First-principles data

Crystal & Space group & System & Functional & Remark & Result & expt. \\
\hline
Hg$_{4}$PbMg$_{2}$Te$_{7}$ & R3m & in the unit cell of Mg$_{2}$CdHg$_{4}$Te$_{7}$ & r2SCAN meta-GGA & - & computed direct gap E$_{g}$,dir 0.323 eV & - \\
Ga2In4As3Sb3 & P3m1 & - & DFT (PBEsol) & - & computed band gap E$_{g}$ 0.00 eV & - \\
NiPt$_{2}$Fe & P2/m & - & SevenNet-l3i5 (machine-learned potential) & - & isotropic shear modulus μ (Hill approximation) 68.69 GPa; E$_{Hill}$ 188.1 GPa; Poisson's ratio (Voigt–Reuss–Hill average) 0.369; isotropic aggregate V$_{P}$ 4.679 km/s; isotropic aggregate V$_{S}$ 2.129 km/s; Θ$_{D}$ (elastic) 297.7 K & - \\
PdNb$_{3}$ & Pm$\bar{3}$n & - & r2SCAN meta-GGA & - & electronic DOS in a window of about ±0.2 eV centered on the Fermi energy 1.116 states/eV per atom; isotropic shear modulus μ (Hill approximation) 75.93 GPa; E$_{Hill}$ 201.6 GPa; single-crystal elastic constant C11 355.6 GPa; single-crystal elastic constant C12 114.8 GPa; single-crystal elastic constant C44 55.28 GPa & - \\
Al$_{3}$Se$_{2}$S & P3m1 & in the unit cell of Ga$_{3}$Se$_{2}$S & PET-OMat-S+D3(BJ) (machine-learned potential) & - & isotropic shear modulus μ (Hill approximation) 22.40 GPa; E$_{Hill}$ 54.98 GPa; single-crystal elastic constant C11 96.95 GPa; single-crystal elastic constant C12 22.69 GPa; single-crystal elastic constant C13 11.41 GPa; single-crystal elastic constant C33 43.46 GPa & - \\
Ta2TiMoSi4 & Pmm2 & +0.5% uniaxial strain along [010] & DFT-LDA & - & mean atomic volume 14.8 A^3/atom & - \\
PtGe$_{6}$S$_{2}$Se$_{5}$ & C2/m & - & DFT (PBEsol) & - & cell length a 12.97 angstrom; cell parameter along the b axis 3.815 angstrom; c-axis lattice parameter 11.85 angstrom; mass density 6.258 g cm⁻³; average nearest-neighbor distance 2.556 angstrom; β (conventional cell) 99.48 degrees & - \\
NbAuS$_{3}$ & P2$_{1}$/m & - & PBEsol+DMFT & - & maximum long-time d-shell magnetic moment in the paramagnetic phase 0.000 μB; largest equal-time local magnetic moment of any d shell 1.634 μB & - \\
Cd$_{2}$Ga$_{3}$ & R$\bar{3}$m & - & HSE06 hybrid DFT & doubtful & electronic DOS in a window of about ±0.2 eV centered on the Fermi energy 0.320 states/eV per atom & - \\
Hg$_{3}$CdSe$_{2}$Te$_{2}$ & Cmm2 & - & TASK & doubtful: the gap is so narrow that the bands may be inverted & CBM effective mass 0.03 m_e & - \\
HgLi$_{2}$GeS$_{3}$Se & Cc & - & HSE06 hybrid DFT & - & formation energy -0.79 eV/atom & - \\
Ni$_{2}$PdRuB$_{2}$ & Fmm2 & biaxially strained by -0.8% in the (010) plane & r2SCAN meta-GGA & - & cell length a 4.455 angstrom; cell parameter along the b axis 7.393 angstrom; c-axis lattice parameter 7.297 angstrom; mass density 9.576 g cm⁻³; average nearest-neighbor distance 2.196 angstrom; shortest Pd–X distance (X in the first shell) 2.264 angstrom & - \\
Zn$_{2}$Hg$_{3}$Mg$_{2}$Te$_{7}$ & R3m & - & SevenNet-0+D3(BJ) (machine-learned potential) & - & lowest zone-center optical phonon frequency (negative if imaginary) 12.65 cm⁻¹ & - \\
ZrAg$_{3}$Se$_{4}$ & Amm2 & - & optB88-vdW & - & computed band gap E$_{g}$ 0.00 eV & - \\
Ni$_{2}$CdMn & I4/mmm & in the unit cell of MnCdAl$_{2}$ & HSE12s & - & computed band gap E$_{g}$ 0.00 eV & - \\
Zr3GeP & Cmcm & - & DFT (PBEsol) & - & formation energy -1.04 eV/atom & - \\
Ga$_{2}$ScY$_{3}$Se$_{6}$ & Cm & +1.6% biaxial strain in (100), no Poisson relaxation & DFT (PBEsol) & - & electronic DOS in a window of about ±0.4 eV centered on the Fermi energy 0.484 states/eV per atom; energy relative to the unstrained structure 4.671 meV/atom; average in-plane normal stress (+ tensile, − compressive) 1.931 GPa & - \\
Ba6SSe3Te2 & C2/m & -1.6% biaxial strain in the (100) plane & DFT (PBEsol) & - & energy relative to the unstrained structure 6.475 meV/atom; average in-plane normal stress (+ tensile, − compressive) -1.748 GPa & - \\
Al$_{3}$S$_{2}$ & R$\bar{3}$m & - & MS2 & - & mean atomic volume 17.0 A^3/atom & - \\
SiGe & P3m1 & - & evGW0@PBEsol & - & computed direct gap E$_{g}$,dir 1.337 eV & - \\
CuCaCl$_{6}$ & R$\bar{3}$ & - & r2SCAN meta-GGA & - & net magnetic moment μ 0.16 μB/atom & - \\
InCuIrTi & F$\bar{4}$3m & +1.6% biaxial strain in (111), no Poisson relaxation & DFT (PBEsol) & - & computed band gap E$_{g}$ 0.00 eV & - \\
RuCaSr$_{2}$O$_{6}$ & I4/m & biaxially strained by -1.6% in the (001) plane & PBEsol+DMFT & - & maximum long-time d-shell magnetic moment in the paramagnetic phase 1.438 μB; largest equal-time local magnetic moment of any d shell 2.087 μB & - \\
ordered Si$_{2.5}$Ge$_{0.5}$N$_{4}$ & Cc & - & DFT (PBEsol) & - & computed band gap E$_{g}$ 4.17 eV & - \\
MgCd3Se3Te & Pmm2 & - & SCAN & - & formation energy -0.68 eV/atom & - \\
RuCr$_{8}$ & I4/mmm & - & MACE-MPA-0 (machine-learned potential) & - & mean atomic volume 12.0 A^3/atom & - \\
TiRuBi$_{2}$O$_{6}$ & R$\bar{3}$m & at p = 3 GPa & r2SCAN meta-GGA & - & cell length a 5.434 angstrom; c-axis lattice parameter 14.69 angstrom; mass density 8.789 g cm⁻³; average nearest-neighbor distance 2.042 angstrom; shortest Ru–X distance (X in the first shell) 2.049 angstrom; longest center-to-vertex distance in the Ru coordination polyhedron 2.049 angstrom & - \\
Cu$_{2}$BaSe$_{2}$ & Pnma & +2.4% biaxial strain in (001), no Poisson relaxation & DFT (PBEsol) & - & hole effective mass m$_{h}$* harmonically averaged over directions 0.252 m_e; energy relative to the unstrained structure 10.43 meV/atom; average in-plane normal stress (+ tensile, − compressive) 3.184 GPa & - \\
Mn$_{3}$Mo & Cmcm & - & r2SCAN meta-GGA & - & electronic DOS in a window of about ±0.2 eV centered on the Fermi energy 0.765 states/eV per atom; spin polarization P close to the Fermi level 67.47 %; maximum spin magnetic moment on a single atom 3.241 μB & - \\
GaAl$_{2}$Zn$_{3}$Rh$_{6}$ & Cmmm & - & HSE06 hybrid DFT & - & mean atomic volume 13.3 A^3/atom & - \\
Si (elemental silicon) & C2/m & - & DFT (PBEsol) & - & mean atomic volume 21.5 A^3/atom & Si (Fd-3m): volume = 20.02 Å³/atom (298 K, diffraction) \\
HfNiGe2 & Pmn21 & - & r2SCAN meta-GGA & - & cell length a 3.881 angstrom; cell parameter along the b axis 6.069 angstrom; c-axis lattice parameter 5.439 angstrom; mass density 9.915 g cm⁻³; average nearest-neighbor distance 2.465 angstrom; shortest Ge–X distance (X in the first shell) 2.384 angstrom & - \\